Computed values

Crystal & Symmetry & System & Theory & Remark & Result & measured \\
\hline
cubic Laves phase Al₂Gd & - & - & r2SCAN meta-GGA & - & compression modulus 82 GPa & bulk modulus 75.3 GPa \\
strontium magnesium hydride Sr₂MgH₆ & P3̄ & temperature: 300 & r²SCAN+rVV10 & - & lattice thermal conductivity κ_L in the c direction at room temperature from the phonon BTE with the r2SCAN functional 8.03 W/(m·K) & - \\
CrTiO3(OH) & Pmc21 & - & r²SCAN+U & - & modulus of rigidity (G) 57 GPa; modulus of elasticity 150 GPa & - \\
iron iridium oxide FeIrO₄ & I4₁md & temperature: 300 & Boltzmann equation in the hybrid HSE06 & - & average phonon broadening relative to mode frequency at room temperature from the BTE with the HSE06 hybrid functional 1.20 %; wave-like tunneling fraction of κ_L at room temperature from the Boltzmann transport equation with HSE06 2.02 % & - \\
manganese molybdenum nitride MnMoN₂ & Pbcm & - & r2SCAN meta-GGA & - & site magnetic moment (max.) 3.81 μ_B; μ_0M 0.00 T; magnetic energy difference ΔE = E_other − E_FM (lowest-energy other order) -307 meV per magnetic atom & - \\
CaCuN & P4/mmm & - & HSE06 hybrid DFT & - & calculated direct band gap 1.13 eV & - \\
Sc-Os-Sn compound Sc₂OsSn & P4/mmm & - & r2SCAN meta-GGA & - & magnetization M 0.00 μB/atom & - \\
Ni3ZnC & Pm-3m & - & r2SCAN meta-GGA & - & E_form -0.04 eV atom⁻¹ & - \\
iron nickel antimonide Fe₂Ni₉Sb & P4/mmm & - & r2SCAN meta-GGA & - & compression modulus 199 GPa & - \\
Gd₄Na₅Si₄O₁₆F & I4̄ & - & r2SCAN meta-GGA & the magnetic order is undecided & magnetization M 0.00 μB/atom & - \\
Nb2S9 & P-1 & - & r²SCAN's bands fitted to HSE06's (with spin-orbit coupling) & - & SOC-included HSE06 gap of the input bands 2.04 eV & - \\
Li2CdSnSe4 & Pmn21 & (110) surface & r²SCAN+rVV10 & - & surface formation energy 0.37 J/m^2 & - \\
Sr2Bi2O2Te3 & C2/m & - & r2SCAN meta-GGA & - & density 6.48 g cm⁻³; energy relative to competing phases -32 meV atom⁻¹; cohesive energy 3.81 eV atom⁻¹ & - \\
GaMg₂SbN₄ & Pc & temperature: 300, grain: 20 & Boltzmann equation in r²SCAN & - & r2SCAN BTE lattice thermal conductivity at room temperature, averaged over x, y and z 49.97 W/(m·K); 300 K lattice thermal conductivity (LTC) in the lowest-κ direction from r2SCAN Boltzmann transport calculations 47.79 W/(m·K); ratio of largest to smallest principal lattice thermal conductivity at room temperature from the phonon Boltzmann equation at the r²SCAN level 1.11; mean relative phonon linewidth at room temperature (BTE, r2SCAN) 0.45 %; off-diagonal fraction κ_OD/κ_L at room temperature (BTE, r2SCAN) 0.27 %; isotropically averaged lattice contribution to the thermal conductivity for a crystallite size of 20 nm at room temperature (DFT, r2SCAN) 6.49 W/(m·K) & - \\
Hf2TiC3 & P-3m1 & - & Ziman's formula (on r²SCAN's electron-phonon coupling, with PBEsol's spin-orbit correction) & - & temperature coefficient of the phonon-limited resistivity at room temperature 0.511 % per K & - \\
TaW & Cmmm & (010) surface & r²SCAN+rVV10 & - & surface formation energy 3.29 J/m^2 & - \\
ZnBeSi₂As₄ & I4̄ & - & r²SCANh, of the electrons alone, at long wavelengths & - & optical anisotropy Δn 0.030; refractive index 3.116 & - \\
LaMn4Al8 & I4/mmm & (110) surface & r2SCAN meta-GGA & - & surface formation energy 1.53 J/m^2 & - \\
Er5HgTl3 & P63/mcm & (10-10) surface & r2SCAN meta-GGA & - & surface formation energy 1.15 J/m^2 & - \\
KScS2 & P63/mmc & - & HSE06 hybrid DFT & - & calculated band gap E_g 2.82 eV & - \\
ordered Ta₀.₅Nb₀.₅ON & P2₁ & - & r2SCAN meta-GGA & - & r2SCAN high-frequency relative permittivity 8.65 & - \\
sillenite-type Bi₁₂GeO₂₀ & - & - & r2SCAN meta-GGA & - & modulus of rigidity (G) 33 GPa; modulus of elasticity 84 GPa & shear modulus 32 GPa, Young's modulus 82 GPa \\
cesium osmium oxide Cs₃OsO₄ & Pnma & - & r2SCAN meta-GGA & - & cell volume per atom 23.4 Å3/atom & - \\
Cu2ZnSiTe3S & Cm & - & r2SCAN meta-GGA & - & compression modulus 62 GPa & - \\